DFT results

Compound  Space group  Method  Remark  Formation energy [eV/atom]  experiment
NiFeAg₂O₄  C2/c, No. 15  PBE+U  -  -0.89  -
Pd5InSn  R3m  DFT-PBE  -  -0.36  -
Mn₃Fe₅  Im3̄m, No. 229  DFT-PBE  -  0.09  -
AlBi₂Pd₃I₂  I4̄m2, No. 119  MACE-MPA-0 (machine-learned potential)  doubtful: it includes the strain energy of another functional's geometry  -0.37  -
VCuS₂  P3̄m1, No. 164  DFT-r2SCAN  not the ground state  -0.79  -
AlBP₂  Pmma, No. 51  rev-vdW-DF2  -  0.12  -
Pt₂SrAs₂  P4/nmm, No. 129  DFT-r2SCAN  doubtful: it includes the strain energy of another functional's geometry  -0.85  -
Cd₃Nb₂P₄  P4̄3m, No. 215  DFT (LDA)  doubtful: it includes the strain energy of another functional's geometry  -0.01  -
MgCu3S4  P4mm  PET-OMat-S (machine-learned potential)  doubtful: it includes the strain energy of another functional's geometry  -0.22  -
Ti₄Cr₂O₁₁  C2/m, No. 12  PBE+U  -  -2.97  -
Ga4Ge3  C2/m  DFT-PBE  -  0.12  -
InGa3Sb4  R3m  PET-OMAD-S (machine-learned potential)  -  -0.10  -
LaTiAl2O6  I-42m  MACE-MPA-0 (machine-learned potential)  -  -3.09  -
ZrHfPb₂O₆  Fm3̄m, No. 225  SCAN  -  -2.77  -
zinc-blende LiCl  -  vdW-DF  -  -2.09  LiCl (Fm-3m): formation enthalpy = -408.5 kJ/mol (compiled standard enthalpy)
MoSnS₄  Cm, No. 8  PBE+D3(BJ)  -  -0.45  -
W₄Ta₂CN₅  P3m1, No. 156  revPBE  doubtful: it includes the strain energy of another functional's geometry  -0.25  -
Ag₂Ni₆LiF₁₈  P321, No. 150  PBE+U  -  -2.11  -
Nb₂TiHfN₄  P2/m, No. 10  r²SCAN+rVV10  doubtful: it includes the strain energy of another functional's geometry  -1.60  -
VO₂  I4/mmm, No. 139  DFT-PBE  -  -2.37  V2O4 (alpha, P21/c): formation enthalpy = -1427.2 kJ/mol (298 K)
BeSiAs₂  P6̄m2, No. 187  optB88-vdW  -  0.48  -
Cu₃Au₃Li₄Ge₂  Cm, No. 8  DFT-PBE  -  -0.25  -
VZr₂N₃  Immm, No. 71  SevenNet-l3i5 (machine-learned potential)  -  -1.41  -
RuNi  R3̄m, No. 166  MACE-MPA-0 (machine-learned potential)  -  0.17  -